ZnAuAlO4 (space group R3m), at 16 GPa by DFT-LDA => calculated VBM–CBM gap 0.0 eV
Cr₃BTeO₉ (space group P6₃) by PBE+U => cell volume per atom 10 Å^3/atom
ordered W₀.₈₇₅Mo₀.₁₂₅ (space group C2/m), biaxially strained by -1.2% in the (001) plane by AM05 => average DOS within approximately ±0.2 eV of the Fermi level 0.482 states/eV per atom
Mg5ZnO6 (space group P31m), +1% biaxial strain in the (10-10) plane by DFT (PBEsol) => effective mass of electrons 0.32 mₑ
SrRuO3 (space group I4/mcm) by LDA (VWN) => total magnetic moment per atom 0.2 μB/atom; vs measured: SrRuO3 (perovskite): saturation moment per atom = 0.32 μB (approximate, ground state)
Co₂Au (space group P6₃/mmc), at 6 gigapascals by DFT (PBEsol) => average DOS within approximately ±0.2 eV of the Fermi level 1.528 states/eV per atom, spin polarization near EF -79.41 %, maximum atom-resolved spin moment 1.781 μB
Bi2Se (space group I41/amd), +1.5% uniaxial strain along [001] by GFN1-xTB (tight binding) => cell volume per atom 30 Å^3/atom
NbAsP (space group Cm) by PW91 => average DOS within approximately ±0.4 eV of the Fermi level 0.150 states/eV per atom
Ge₂Zn₃As₂O₂ (space group I4/mmm) by HSE06 hybrid DFT => calculated VBM–CBM gap 0.0 eV
ordered Mg₀.₂₅Zn₀.₇₅O (space group P4̄3m) by vdW-DF2 (remark: doubtful: it includes the strain energy of another functional's geometry) => formation energy -2.1 eV atom⁻¹
LaSbN2I2 (space group Pmm2) by PBE+D3(BJ) => a-axis lattice constant 3.846 Å, b-axis lattice constant 4.182 Å, lattice constant c 9.936 Å, ρ 5.636 g/cm^3, mean NN distance 2.518 Å, smallest first-neighbour distance of antimony 2.150 Å
BaMnFeO₄ (space group Cmc2₁) by PBE+U => total magnetic moment per atom 0.0 μB/atom
BiSb₃Se₃Te₃ (space group R3m), [100] axis strained uniaxially by -0.8% by PBE+D3 (remark: doubtful: the gap is so narrow that the bands may be inverted) => harmonic mean of the directional hole effective masses 0.107 mₑ
Cu2HgTiTe4 (space group I-42m) by AM05 (remark: doubtful: the gap is so narrow that the bands may be crossed or inverted) => calculated VBM–CBM gap 0.1 eV
LaYIn₂O₆ (space group P3m1) by CHGNet 0.3.0 (machine-learned potential) => cell volume per atom 14 Å^3/atom
ordered Zr₀.₄Ti₀.₆N (space group C2/m), [001] axis strained uniaxially by -2.4% by SevenNet-l3i5 (machine-learned potential) => cell volume per atom 11 Å^3/atom
2H-Si₀.₅Ge₀.₅, biaxially strained by +2.4% in the (101̄0) plane by Tersoff (force field) => total energy per atom referenced to zero strain 13.69 meV per atom, mean in-plane stress (negative in compression) 4.140 GPa
hcp Ru, biaxially strained by +0.75% in the (0001) plane by GFN1-xTB (tight binding) => lowest optical phonon frequency at Γ (imaginary shown as negative) 155.9 cm-1
LaAgOS (space group P3m1), [11̄00], [0001] shear strain component = +2.25% by DFT (PBE) => calculated VBM–CBM gap 0.2 eV
Pb₃Si (space group P4̄m2) by r2SCAN meta-GGA => average DOS within approximately ±0.2 eV of the Fermi level 0.228 states/eV per atom, mean Fermi velocity ⟨vF⟩ 6.620 10⁵ m/s, G_Hill 11.28 GPa, Hill-averaged Young's modulus 30.67 GPa, elastic tensor component C11 53.10 GPa, elastic tensor component C12 25.49 GPa
TaTe₄ (space group P4/mcc) by vdW-DF-C09 => calculated VBM–CBM gap 0.0 eV; vs measured: band gap = 0 eV (metallic, no gap)
ε-Fe2N-type W₂C, biaxially strained by -1.5% in the (0001) plane by r2SCAN meta-GGA => average DOS within approximately ±0.2 eV of the Fermi level 0.558 states/eV per atom, total energy per atom referenced to zero strain 9.340 meV per atom, mean in-plane stress (negative in compression) -7.729 GPa
In₅N₂P₃ (space group Cm), biaxially strained by -2% in the (112̄0) plane by DFT (PBEsol) => cell volume per atom 21 Å^3/atom
ordered Mg₀.₂Zn₀.₈O (space group R3m) by MACE-MPA-0 (machine-learned potential) => cell volume per atom 12 Å^3/atom
ordered AlIn₀.₅Ga₀.₅O₃ (space group R3) by DFT (PBEsol) => effective mass of electrons 0.31 mₑ
cubic SrTiO₃ (space group Pm3̄m), biaxially strained by -0.75% in the (001) plane by AM05 => calculated VBM–CBM gap 1.9 eV; vs measured: unstrained SrTiO3 (Pm-3m): band gap = 3.2 eV (bulk)
Na2PtH4 (space group I4/mmm) by MACE-MPA-0 (machine-learned potential) => bulk modulus 31 GPa
Sr5V5Si6 (space group Cm) by DFT (PBE) => calculated VBM–CBM gap 0.0 eV
GeSi2O6 (space group C222), at 9 GPa by PW91 (remark: doubtful) => harmonic mean of the directional hole effective masses 2.402 mₑ
W₂TaReS₈ (space group P6̄m2), +2% axial strain along [112̄0] at fixed cross-section by r2SCAN+D3(BJ) => calculated VBM–CBM gap 0.0 eV
HfZr₂S₃Se₃ (space group P3m1) by HSE06 hybrid DFT => calculated VBM–CBM gap 1.3 eV
TiSi₂GeO₈ (space group P1̄) by MACE-MPA-0 (machine-learned potential) (remark: without LO-TO splitting) => maximum zone-center phonon frequency (no LO-TO splitting) 854 cm-1